DFT results

[HSE06] Ta2O5 (Cmmm), started as Cmmm: calculated smallest valence-to-conduction band gap at the same k-point = 4.288 eV [experimental value: Ta2O5 (Amm2): band gap = 4.0 eV (powder, diffuse reflectance)]
[r²SCAN+D3(BJ)] La2OS2 (P4/nmm, no. 129): calculated smallest valence-to-conduction band gap at the same k-point = 0.331 eV